{"compound": "LaRuPtSi2", "space_group": "P4/nmm", "method": "DFT-r2SCAN", "volume [Å³/atom]": 17.9}
{"compound": "NiIrPt3Cu9Ga2", "space_group": "Pm", "method": "DFT-HSE06", "computed band gap [eV]": 0.00}
{"compound": "Pb2Sc14N10S3", "space_group": "P-6m2", "method": "DFT-r2SCAN", "density [g/cm³]": 5.21, "energy above competing phases [meV/atom]": 40, "cohesive energy [eV/atom]": 6.04, "states at Fermi level [per eV per atom]": 0.17}
{"compound": "KAg23Ni7InF48", "space_group": "P1", "method": "r²SCAN+U", "largest atomic moment [μB]": 1.68, "magnetisation [T]": 0.07, "size of the spin polarisation at Fermi level [%]": 100, "lead of parallel spins over the best other order [meV per magnetic atom]": -56}
{"compound": "Li2CdSiS4", "space_group": "Pmn21", "system": "P on S's site", "method": "the study of a defect (r²SCAN, against HSE06's band edges)", "defect's formation energy in mid-gap, under the growth that favours it [eV]": 1.45}
{"compound": "RbScAl4CSe6", "space_group": "F-43m", "method": "r²SCAN+rVV10", "density [g/cm³]": 4.04, "cohesive energy [eV/atom]": 4.55}
{"compound": "SrNb2Se4", "space_group": "Pbcm", "system": "(010) surface", "method": "r²SCAN+rVV10", "surface energy [J/m2]": 0.88}
{"compound": "Ba5Ga2", "space_group": "Ibam", "system": "(201) surface", "method": "DFT-PBEsol", "surface energy [J/m2]": 0.41}
{"compound": "CuInPb2", "space_group": "Cmcm", "method": "DFT-r2SCAN", "bulk modulus [GPa]": 50}
{"compound": "Sr3AlN3", "space_group": "C2/m", "system": "(011) surface", "method": "r²SCAN+rVV10", "surface energy [J/m2]": 1.04}
{"compound": "Na2Hg3In", "space_group": "P-6m2", "method": "r²SCAN+rVV10", "bulk modulus [GPa]": 36}
{"compound": "Mg6HgH12", "space_group": "R-3", "method": "DFT-r2SCAN", "density [g/cm³]": 2.61, "energy above competing phases [meV/atom]": 72, "cohesive energy [eV/atom]": 2.22}
{"compound": "Na3ScCl6", "space_group": "P6_3/mcm", "method": "r²SCAN+rVV10", "volume [Å³/atom]": 24.4}
{"compound": "Cs6RbSiAs7S15", "space_group": "P1", "system": "neutral As-site vacancy (V_As), As-rich", "method": "r²SCAN+rVV10", "defect formation energy [eV]": 0.67}
{"compound": "Ba3In2O6", "space_group": "R-3c", "method": "DFT-HSE06", "net moment [μB/atom]": 0.00}
{"compound": "Bi14PdBr16", "space_group": "P-1", "system": "(101) surface", "method": "r²SCAN+rVV10", "surface energy [J/m2]": 0.22}
{"compound": "BaPd", "space_group": "Pm-3m", "method": "DFT-r2SCAN", "computed band gap [eV]": 0.00}
{"compound": "Ni4As3P2", "space_group": "P-6m2", "system": "(11-22) surface, no spin", "method": "DFT-r2SCAN", "surface energy [J/m2]": 0.87}
{"compound": "NbSi2P4", "space_group": "P6_3/mmc", "method": "DFT-r2SCAN", "largest atomic moment [μB]": 0.34, "magnetisation [T]": 0.05, "size of the spin polarisation at Fermi level [%]": 20, "lead of parallel spins over the best other order [meV per magnetic atom]": 12.5}
{"compound": "KNaAl2Te2Se2", "space_group": "C2/c", "method": "DFT-HSE06", "computed least direct gap [eV]": 2.97, "computed band gap with spin-orbit coupling [eV]": 2.82}
{"compound": "silver", "space_group": "C2/m", "system": "no spin", "method": "r²SCAN+rVV10", "volume [Å³/atom]": 18.3, "measured": "Ag (Fm-3m): volume = 17.06 Å³/atom (diffraction)"}
{"compound": "CsCu5O3", "space_group": "P-3m1", "method": "r²SCAN+U+rVV10", "shear modulus [GPa]": 4, "Young's modulus [GPa]": 13}
{"compound": "Ca5Al2As6", "space_group": "Pbam", "method": "r²SCAN+rVV10", "energy of formation [eV/atom]": -1.20}
{"compound": "RbSc15O4", "space_group": "P-6m2", "method": "DFT-r2SCAN", "volume [Å³/atom]": 19.9}
{"compound": "Y3Cd2Ga4Si2", "space_group": "P-3m1", "method": "DFT-r2SCAN", "volume [Å³/atom]": 21.5}
{"compound": "Cs2Rb2BaSrTh2O8", "space_group": "C2/m", "method": "DFT-r2SCAN", "density [g/cm³]": 6.26, "energy above competing phases [meV/atom]": -2, "cohesive energy [eV/atom]": 5.35}
{"compound": "SbAsO5", "space_group": "C2", "method": "r²SCAN+rVV10", "density-of-states mass of the electrons [mₑ]": 0.29, "density-of-states mass of the holes [mₑ]": 5.10, "electrons' least distance to the next band, among the states near their edge [eV]": 2.95, "electron mass in the lightest direction [mₑ]": 0.28, "electron mass in the heaviest direction [mₑ]": 0.32, "distance from the electrons' edge to the other spin's [eV]": 0.00}
{"compound": "FeCoAs", "space_group": "P-62m", "system": "compare: mixture", "method": "PBEsol against the same mixture relaxed again", "energy in PBEsol above the mixture of its competing phases [meV per atom]": -6}
{"compound": "dicalcium ruthenate", "space_group": "Pbam", "method": "DFT-r2SCAN", "largest atomic moment [μB]": 1.14, "magnetisation [T]": 0.00, "lead of parallel spins over the best other order [meV per magnetic atom]": -35.7, "measured": "Ca2RuO4 (Pbca): ordered moment = 1.3 μB (for Ru, by neutron diffraction, on a powder)"}
{"compound": "Rh2TiSn", "space_group": "I4/mmm", "method": "DFT-PBEsol", "volume [Å³/atom]": 15.3}
{"compound": "In4W6N9", "space_group": "P-6m2", "method": "r²SCAN+rVV10", "computed band gap [eV]": 0.00}
{"compound": "AgCo2O4", "space_group": "P2/m", "method": "DFT-r2SCAN", "remark": "the magnetic order is undecided", "net moment [μB/atom]": 0.14}